formula, symmetry, case, method, result, experiment
BaCaMgAu2, "I-4m2, No. 119", "substitutional Cd on the Mg site (Cd_Mg), 1 in 5", r2SCAN, ΔE_sub -0.18 eV, -
(110) InGa2Al2N5 surface, "I4mm, No. 107", 6.4 Å film, HSE12, computed VBM–CBM gap 1.68 eV, -
Ba2NiOsO6, "Fm-3m, No. 225", -, TM, mean density of states in a window of roughly ±0.4 eV centred on E_F 0.370 states/eV per atom; DOS spin polarization near E_F 84.27 %; largest single-site spin moment (m_max) 1.692 Bohr magnetons, "ordered moment 2.13 μB (for Ni, 5 K, neutron powder diffraction in 45 kOe)"
Ru2Si, C2/m, "(100) surface, 9.7 Å film", r2SCAN, WF 4.10 eV, -